DFT results

compound & symmetry & case & functional & volume per atom [Å3/atom] & measured \\
\hline
CdI2-type HfS2 & - & - & rev-vdW-DF2 & 22.0 & - \\
Pb2TeS & R-3m & -1% uniaxial strain along [11-20] & DFT (PBEsol) & 29.1 & - \\
rock-salt ZrN & - & +0.75% [001] uniaxial strain & revPBE & 12.3 & unstrained ZrN (Fm-3m): volume 11.99 Å³/atom (diffraction) \\
InGa2P3 & I-4m2 & - & GFN1-xTB (tight binding) & 23.4 & - \\
pyrite-type FeTe2 & - & - & rev-vdW-DF2 & 20.4 & FeTe2 (Pnnm): volume 21.44 Å³/atom (diffraction) \\
LiPF6 & R-3 & - & DFT (PBEsol) & 10.6 & - \\
Ca2Ni6P5 & I4/mmm & - & DFT (PBEsol) & 13.3 & - \\
InGaSe2 & P3m1 & +1.5% biaxial strain in the (0001) plane & PBE+D3(BJ) & 27.4 & - \\
SnSi3Ge4 & Pmm2 & - & DFT (PBEsol) & 22.8 & - \\
monoclinic AuInBr4 & C2/m, No. 12 & - & DFT (LDA) & 26.9 & - \\
monoclinic Mo4SeTe7 & Pm, No. 6 & - & rev-vdW-DF2 & 24.8 & - \\
tetragonal Cu2BaO2 & I4_1/amd, No. 141 & - & DFT (PBEsol) & 16.1 & volume 16.48 Å³/atom (diffraction) \\
tetragonal NiAuMg2 & P4/mmm, No. 123 & - & revPBE & 16.6 & - \\
trigonal NiAl2 & P-3m1, No. 164 & - & SevenNet-0 (machine-learned potential) & 13.8 & - \\
tetragonal LaYAl2O6 & P4/mmm, No. 123 & - & DFT (r2SCAN) & 10.4 & - \\
monoclinic Bi4SbO4I & C2/m, No. 12 & - & DFT (PBEsol) & 20.4 & - \\